Simulation summary

Q: What does HSEsol give for AuCuO (P21/m) (+1% biaxial strain in the (100) plane)?
A: The theoretical minimum direct band gap is 1.462 eV.

Task: estimate the HSE06 result for Pb4GeS2Se3 (R-3m) (-0.5% biaxial strain in the (11-20) plane).
Answer: theoretical minimum direct band gap 0.654 eV, ΔE vs. the undeformed cell 0.457 meV per atom and half-trace of the in-plane stress tensor (compression negative) -0.553 GPa

Q: What does MS-PBEl give for ordered Sr$_{0.5}$Ca$_{0.5}$Sc$_{2}$O$_{4}$ (#38)?
A: The theoretical minimum direct band gap is 3.381 eV.

Experimentally, unstrained ZnGeAs2 (chalcopyrite, I-42d) has a band gap of 1.15 eV (at Γ).
Task: estimate the GLLB-SC result for chalcopyrite ZnGeAs2 (I-42d) (+2.4% uniaxial strain along [100]).
Answer: theoretical minimum direct band gap 0.296 eV

Task: estimate the HSE06 result for AgHBr$_{2}$ (#140).
Answer: theoretical minimum direct band gap 2.879 eV

Q: What does PBEsol give for Zn$_{3}$PbSSe$_{3}$ (#25)?
A: The theoretical minimum direct band gap is 1.419 eV.

Task: estimate the HSE12 result for AlCdSbTe (#160).
Answer: theoretical minimum direct band gap 2.003 eV

Q: What does HSE06+D3 give for ScSbSe$_{3}$ (#11) (+0.8% biaxial strain in the (001) plane)?
A: The theoretical minimum direct band gap is 1.527 eV, the hole effective mass m$_{h}$* harmonically averaged over directions is 0.626 m0, the ΔE vs. the undeformed cell is 0.928 meV per atom and the half-trace of the in-plane stress tensor (compression negative) is 0.730 GPa.

Experimentally, unstrained GeO2 (rutile, P42/mnm) has a band gap of 4.68 eV (10 K, optical absorption).
Task: estimate the GW (G0W0@PBEsol) result for alpha-cristobalite GeO$_{2}$ (#92) (-1.6% uniaxial strain along [110]).
Answer: theoretical minimum direct band gap 5.999 eV

Q: What does PBEsol give for Hf2Ag2ZnF14 (C2/m)?
A: The theoretical minimum direct band gap is 0.792 eV.

Task: estimate the HISS+SOC result for C$_{26}$H$_{10}$N$_{4}$S$_{4}$ (#2).
Answer: theoretical minimum direct band gap 1.040 eV

Task: estimate the PBE0 result for Sn$_{2}$Al$_{2}$AgLiSe$_{8}$ (#44).
Answer: theoretical minimum direct band gap 1.611 eV

Q: What does N12-SX give for C5FeO5 (C2/c) (at 6 GPa)?
A: The theoretical minimum direct band gap is 4.710 eV.

Q: What does HSE06@PBE give for Sn$_{2}$PbCaO$_{6}$ (#25)?
A: The theoretical minimum direct band gap is 4.013 eV.

Q: What does HSE06+D3(BJ) give for C$_{4}$H$_{9}$NO$_{2}$Se (#2) (at 6 GPa)?
A: The theoretical minimum direct band gap is 4.777 eV.

Q: What does DD-RSH-CAM give for CO$_{2}$ phase III (+1.5% biaxial strain in the (010) plane)?
A: The theoretical minimum direct band gap is 12.92 eV.

Q: What does HSE06 give for UCs$_{2}$Se$_{4}$ (#139)?
A: The theoretical minimum direct band gap is 1.000 eV, the hole effective mass m$_{h}$* harmonically averaged over directions is 0.355 m0, the polycrystalline shear modulus in the Voigt-Reuss-Hill approximation is 10.75 GPa, the aggregate Young's modulus Y (VRH) is 27.86 GPa, the C$_{11}$ is 76.38 GPa and the C$_{12}$ is 9.67 GPa.

Task: estimate the HSE06 result for InCs$_{2}$F$_{5}$ (#123).
Answer: theoretical minimum direct band gap 7.043 eV

Experimentally, GaPO4 (P3121) has a band gap of 7.1 eV.
Q: What does HSE06 give for GaPO$_{4}$ (#12)?
A: The theoretical minimum direct band gap is 5.787 eV.

Q: What does r²SCAN+rVV10 give for AlMnB (#12) (+3.6% biaxial strain in the (001) plane) (remark: doubtful: the gap is so narrow that the bands may be crossed or inverted)?
A: The theoretical minimum direct band gap is 0.313 eV.

Q: What does B3PW91 give for BeCd4S5 (I-4)?
A: The theoretical minimum direct band gap is 2.900 eV.

Task: estimate the r2SCAN result for ordered Mg$_{0.4}$Zn$_{0.6}$S (#44) (+1% uniaxial strain along [010], other dimensions held).
Answer: theoretical minimum direct band gap 3.051 eV

As measured, MgTe (F-43m) at ambient pressure has a band gap of 3.67 eV (2 K).
Q: What does AM05 give for MgTe (#194) (at 4 GPa)?
A: The theoretical minimum direct band gap is 0.638 eV.

In experiments on unstrained MgSiP2 (chalcopyrite, I-42d), the band gap is 2.03 eV (298 K, pseudodirect, E perpendicular to c, photoconductivity).
Q: What does HSE06 give for chalcopyrite MgSiP$_{2}$ (#122) (+1% uniaxial strain along [100], other dimensions held)?
A: The theoretical minimum direct band gap is 2.006 eV, the hole effective mass m$_{h}$* harmonically averaged over directions is 0.354 m0, the median ħω of optical transitions is 5.596 eV, the ΔE vs. the undeformed cell is 0.814 meV per atom and the σ (uniaxial, tension positive) is 1.303 GPa.